Calculated properties

formula	space group	system	theory	remark	computed band gap [eV]	measured
Ge₂CN₄	Aea2	fixed Si₂CN₄ cell	DFT (PBEsol)	-	3.72	-
LiCa₂PSe	P4/mmm	-4.5% equibiaxial strain in (001), other strain components zero	DD-r2SCANH	-	2.60	-
TiO₂	Pca2₁	fixed HfO₂ cell	HSE06 hybrid DFT	-	3.49	unstrained TiO2 (anatase, I41/amd): band gap = 3.3 eV (approximate value)
Ni₂VSi₃	P4̄m2	-	AM05	-	0.00	-
MgLaPt2P2	P-3m1	on the lattice of MgLaNi2P2	HSE06 hybrid DFT	-	0.00	-
Sr₂HgO₂Cl₂	C2/m	under biaxial strain of +0.5% in the (001) plane	DFT (PBEsol)	-	3.41	-
Sn3S2Se4	P3m1	-0.5% uniaxial strain along [0001]	DD-RSH-CAM	-	1.49	-
PbSn₄Se₅	R3̄m	-	rSCAN	-	0.00	-
In₃AlP₃As	Amm2	-	DFT (PBEsol)	-	0.87	-
Sc6O	P-31m	at 1 GPa	HSE06 hybrid DFT	-	0.00	-
Ge2Sn5Si	Cmm2	-	HSE06 hybrid DFT	-	0.00	-
β-Ga2Se3	Cc	+4.5% biaxial strain in the (010) plane, other dimensions held	HSE06 hybrid DFT	-	1.88	unstrained Ga2Se3 (β, Cc): band gap = 1.96 eV (300 K, indirect, electroabsorption)
Ca2LaTaO6	C2/m	-	OFR2	-	3.48	-
CaYCuGa	F4̄3m	-	PBEsol+SOC	-	0.00	-
B₃GaAs₄	P3m1	-	r2SCAN meta-GGA	doubtful: the gap is so narrow that the bands may be crossed or inverted	0.06	-
PdTeSe	Pmn2₁	-	HSE06 hybrid DFT	-	0.00	-
YAgCuIn	F4̄3m	fixed ScAgCuIn cell	HISS+SOC	-	0.00	-
PbSi₃Ge₄	R3m	under biaxial strain of -2.25% in the (0001) plane	HSE06 hybrid DFT	-	0.00	-
HfTe	P4/nmm	-	r2SCAN meta-GGA	-	0.00	-
ZnSiN₂	R3m	pressure: 10 GPa	PBE0	-	2.89	-
TaAg₂Cu₃	P4mm	pressure: 4 GPa	HSEsol+SOC	-	0.00	-
Li₂Na₂STe	P4mm	-	DD-RSH-CAM	-	2.44	-
PbZnS₂	R3̄m	-	PBEsol0	-	1.23	-
Ag3Cd2BiO6	C2/m	-1% biaxial strain in the (010) plane	HSE06 hybrid DFT	doubtful	0.87	-
Cs₂NaAuO	P4/mmm	-	HSE06 hybrid DFT	-	1.71	-
chalcopyrite MgSiP₂	-	-	AM05	-	1.23	band gap = 2.2 eV
NbB₄	C2/m	-	HSE06 hybrid DFT	-	0.00	-
VRh	Cmmm	-	AM05	-	0.00	-
Pb₃CaTe₄	Cmmm	-	HSE12s+SOC	-	0.19	-
Ta₂O₅	C2/m	-	HISS+SOC	-	4.38	Ta2O5 (phase not stated): band gap = 3.85 eV (crystalline)
Ti₄CN₂	I4̄m2	-	HSE06 hybrid DFT	-	0.00	-
Rb₂TiBrCl₅	I4mm	-	HSE06 hybrid DFT	-	3.07	-